DFT results

Task: estimate the DFT (PBEsol) result for HfTaAl3C4 (P-6m2) (uniaxial strain ε = -0.8% along [1-100]).
Answer: unit-cell parameter a 3.274 Å, length of lattice vector c 21.71 Å, density 8.002 g cm⁻³, average nearest-neighbor distance ⟨d_NN⟩ 2.062 Å, shortest Ta–neighbor distance in the first coordination shell 2.218 Å and longest Ta–X distance (X = first-shell neighbor) 2.409 Å

Task: estimate the DFT (r2SCAN) result for B2 CoFe (Pm-3m) ((001)-plane biaxial strain: -3%).
Answer: magnetic moment 2.35 Bohr magnetons per atom
When unstrained CoFe (CsCl type (B2), Pm-3m) is measured, the saturation moment per atom is 2.35 μB (atomically ordered).

Q: What does DFT (PBEsol) give for zinc germanium dinitride (R3m)?
A: The unit-cell parameter a is 3.183 Å, the length of lattice vector c is 15.76 Å, the density is 5.981 g cm⁻³ and the average nearest-neighbor distance ⟨d_NN⟩ is 1.873 Å.

Task: estimate the DFT-LDA result for strontium dicarbide-II (-3% uniaxial deformation along [001], cell otherwise fixed).
Answer: m_e* 0.47 m_0

Q: What does PET-OMAD-S (machine-learned potential) give for ordered Cs0.5Li1.5S (P-3m1)?
A: The lowest zone-center optical phonon frequency (negative if imaginary) is -63.80 cm^-1.

Task: estimate the DFT (r2SCAN) result for W4Mo3N7 (P-6m2) ((11-20)-plane biaxial strain: +2.4%).
Answer: density of electronic states g(E) within roughly 0.4 eV on either side of the Fermi level 0.566 states/eV per atom, E_strained − E_unstrained 26.38 meV per atom and mean in-plane stress σ_∥ (positive = tensile) 16.71 GPa

Task: estimate the DFT (PBEsol) result for a sheet of HfSSe.
Answer: calculated minimum direct band gap 0.715 eV

Q: What does PBE+D3 give for wurtzite gallium(III) nitride?
A: The atomic volume is 11.7 Å³ per atom.
When GaN (P63mc) is measured, the volume is 11.52 Å³/atom (diffraction).

Task: estimate the MACE-MPA-0 (machine-learned potential) result for MoMn (Pm-3m).
Answer: E_form 0.11 eV/atom

Q: What does DFT (PBEsol) give for In7NP3As3 (Imm2) ((001)-plane biaxial strain: +0.75%)?
A: The longest As–X distance (X = first-shell neighbor) is 2.612 Å and the strain perpendicular to the (001) plane is -0.916 %.

Q: What does DFT (PBE) give for HfSi2O6 (C222)?
A: The atomic volume is 17.2 Å³ per atom.

Q: What does DFT (PBEsol) give for Ni5AuSn2 (Amm2)?
A: The density of electronic states g(E) within roughly 0.2 eV on either side of the Fermi level is 0.592 states/eV per atom.

Task: estimate the DFT (PBE) result for AlCu (R-3m) ((10-10)-plane biaxial strain: +0.8%).
Answer: density of electronic states g(E) within roughly 0.2 eV on either side of the Fermi level 0.330 states/eV per atom, E_strained − E_unstrained 0.688 meV per atom and mean in-plane stress σ_∥ (positive = tensile) 1.234 GPa

Task: estimate the r2SCAN+rVV10 result for CuH4NiO4 (P-1).
Answer: magnetic moment 0.30 Bohr magnetons per atom

Task: estimate the DFT (PBE) result for InPb3 (Fm-3m) (remark: doubtful).
Answer: Fermi-surface average of v_F 8.888 10⁵ m/s

Q: What does rev-vdW-DF2 give for NbW2MoSe8 (Pmm2) (-1% uniaxial strain along [001]) (remark: doubtful: the average over energy may be far from the value at the Fermi level itself, and can even change the other way)?
A: The density of electronic states g(E) within roughly 0.4 eV on either side of the Fermi level is 0.271 states/eV per atom.

Q: What does DFT (PBEsol) give for stephanite (Ag5SbS4) ((010)-plane biaxial strain: +1%)?
A: The longest S–X distance (X = first-shell neighbor) is 2.886 Å and the strain perpendicular to the (010) plane is -1.194 %.

Q: What does PET-OMat-S (machine-learned potential) give for Ta3WSi8 (C2) (remark: doubtful)?
A: The lowest zone-center optical phonon frequency (negative if imaginary) is 51.66 cm^-1.

Task: estimate the DFT (PBEsol) result for Cr2VWMn4 (R-3m) ((0001)-plane biaxial strain: +1.5%).
Answer: strain perpendicular to the (0001) plane -1.446 %

Task: estimate the DFT (PBEsol) result for Sc6CdB2Sb (P4/mmm).
Answer: density 4.460 g cm⁻³, average nearest-neighbor distance ⟨d_NN⟩ 2.488 Å, unit-cell parameter a 4.594 Å, length of lattice vector c 9.272 Å and average Cd-site bond length (12 nearest neighbors) 3.252 Å

Task: estimate the MACE-MPA-0 (machine-learned potential) result for Hf2RuTiO8 (C222).
Answer: G_Hill 49.99 GPa, E_Hill 135.3 GPa, Hill-averaged Poisson ratio 0.353, longitudinal sound speed in the polycrystalline material 5.764 km/s, v_t (polycrystal) 2.745 km/s and Debye characteristic temperature from elastic data 388.8 K

Task: estimate the DFT (r2SCAN) result for CdSnO2 (I4mm) (on the lattice of ZnSnO2).
Answer: calculated minimum direct band gap 1.262 eV

Q: What does DFT-LDA give for ordered In0.5GaAl0.5Se3 (R3) (remark: doubtful: the k-mesh, or the interpolation on it, may be too coarse)?
A: The density of electronic states g(E) within roughly 0.2 eV on either side of the Fermi level is 0.012 states/eV per atom.

Task: estimate the DFT (PBEsol) result for ordered NaMnAs0.5Sb0.5 (P4mm) (+2.4% uniaxial deformation along [110], cell otherwise fixed).
Answer: magnetic moment 0.00 Bohr magnetons per atom